Computed values

| Crystal | Symmetry | System | measured | Functional | Remark | Result |
|---|---|---|---|---|---|---|
| SRO (SrRuO3) | I4/mcm | -2% uniaxial deformation along [001] | unstrained SrRuO3 (orthorhombic): saturation moment per atom = 0.28 μB (low temperature) | r²SCAN | - | net magnetic moment μ 0.40 Bohr magnetons per atom |
| CuAgGa2Br8 | C2 | - | - | r²SCAN+D3(BJ) | - | static relative permittivity 5.3 |
| K2CdBr3Cl | Cm | - | - | r²SCAN | - | E_form -1.73 eV per atom |
| Hg2ZnSeTe2 | Cm | - | - | PBEsol | - | E_form -0.26 eV per atom |
| Zn5S2SeTe2 | R3m | - | - | HSE06 | without LO-TO splitting | maximum zone-center phonon frequency (no LO-TO splitting) 325 cm⁻¹ |
| Zr3Sn | P63/mmc | - | Zr3Sn (Pm-3n): volume = 22.31 Å³/atom (diffraction) | vdW-DF3-opt1 | - | mean atomic volume 21.6 Å³/atom |
| NaPbIrH6 | P3m1 | - | - | mBJ | - | electron effective mass m* 0.77 m_0 |
| InAlP2 | P-4m2 | - | Al0.5In0.5P (alloy, F-43m): smallest direct gap = 2.69 eV (film, 5 K) | HSE06 | - | calculated VBM–CBM gap 2.14 eV |
| Pb4HgS2Se3 | R3m | - | - | r²SCAN | - | mean atomic volume 35.3 Å³/atom |
| AgAuO2 | Cmcm | - | - | PBEsol | doubtful: it relaxed to a cell whose proportions differ from the given one's by over 8% | DOS near EF (about ±0.2 eV) 0.111 states/eV per atom |
| tetragonal WO3 | P4/ncc | -1% biaxial strain in the (001) plane | unstrained WO3 (P4/ncc): volume = 13.74 Å³/atom (diffraction) | HISS | - | mean atomic volume 13.3 Å³/atom |
| NaSnS2 | R-3m | - | - | LDA (VWN) | - | DOS near EF (about ±0.2 eV) 0.533 states/eV per atom; average electron speed at the Fermi level 3.574 10⁵ m/s |
| Hf4AsSnN2 | P-6m2 | - | - | PET-OMat-S (machine-learned potential) | - | elastic stiffness c44 108.1 GPa; isotropic Poisson ratio (VRH) 0.280; longitudinal acoustic velocity (polycrystalline average) 4.753 km s⁻¹; isotropic aggregate VS 2.626 km s⁻¹; Debye temperature derived from elastic moduli 344.6 K |
| Si2SeS2 | Cc | - | - | PBEsol | - | crystal density 2.397 g/cc; average nearest-neighbour interatomic distance 2.188 Å; cell length b 14.39 Å; average first-shell bond length around the Si site 2.268 Å |
| Ca2Ga2In | Immm | - | - | PBEsol | without LO-TO splitting | maximum zone-center phonon frequency (no LO-TO splitting) 206 cm⁻¹ |
| RbHgInBr6 | P312 | - | - | r²SCAN+D3(BJ)-ATM | doubtful | harmonic mean of the directional hole effective masses 2.972 m_0 |
| zinc metastannate (ZnSnO3) | Amm2 | - | - | PBEsol | - | electron effective mass m* 0.23 m_0 |
| potassium dichloroargentate (KAgCl2) | P-4m2 | - | - | PBEsol | - | crystal density 3.479 g/cc; average nearest-neighbour interatomic distance 2.724 Å; cell length a 5.144 Å; lattice parameter c 3.930 Å; mean bond length between the K site and its 4 nearest neighbours 3.175 Å |
| Zr3TiPb2O4 | Amm2 | - | - | r²SCAN+rVV10 | - | net magnetic moment μ 0.17 Bohr magnetons per atom |
| CsNaLa2O4 | P-6m2 | - | - | PBEsol | doubtful | harmonic mean of the directional hole effective masses 2.016 m_0 |
| TaPt2SSe5 | P3m1 | +1.6% biaxial strain parallel to (0001) | - | rVV10 | - | calculated VBM–CBM gap 0.00 eV |
| Sc3RhIn2 | P4/mmm | - | - | r²SCAN | - | bulk modulus B 87 GPa |
| CaAlBiO | P6_3mc | - | - | PBEsol | - | lowest optical phonon frequency at Γ (imaginary shown as negative) 43.71 cm⁻¹ |
| sulfur trioxide (SO3) | P2_1/c | +2% biaxial strain parallel to (010) | - | GW (G0W0@HSE06) | - | calculated lowest direct band-gap energy E_dir 9.827 eV |